According to HSE06, ordered MgSe0.5Te0.5 (Cm, monoclinic) (Cm order) has an energy difference ΔE with respect to the P3m1 ordered configuration of -3.390 meV per atom.
According to TPSS, SrLaGaO4 (I4mm) has a computed band gap Eg of 3.40 eV.
According to BLYP, Cd3Hg3Se5Te (C2/m, monoclinic) (on the lattice of Zn3Hg3Se5Te) has an average DOS within approximately ±0.4 eV of the Fermi level of 0.324 states/eV per atom.
According to r2SCAN, Zr4NO (I41md, tetragonal) (-1% uniaxial strain along [001]) (remark: doubtful: the average over energy may be far from the value at the Fermi level itself, and can even change the other way) has an average DOS within approximately ±0.4 eV of the Fermi level of 0.452 states/eV per atom.
Experiment gives RbHgF3 (Pm-3m) a volume of 17.86 Å³/atom (diffraction). According to SevenNet-0 (machine-learned potential), cubic perovskite RbHgF3 (Pm-3m) has an atomic volume of 19.9 Å³/atom.
At the OFR2 level, Mn3IrRhSe8 (Cm, monoclinic) (at 4 GPa) (remark: not the ground state) shows a total magnetic moment per atom of 0.71 μB/atom.
According to HSE06, V2InO6 (C2/m, monoclinic) (+2.25% biaxial strain in the (001) plane) has a total magnetic moment per atom of 0.11 μB/atom.
According to r2SCAN, C7H11NO5 (P-1, triclinic) (-2% uniaxial strain along [010]) has a computed direct band gap of 3.009 eV.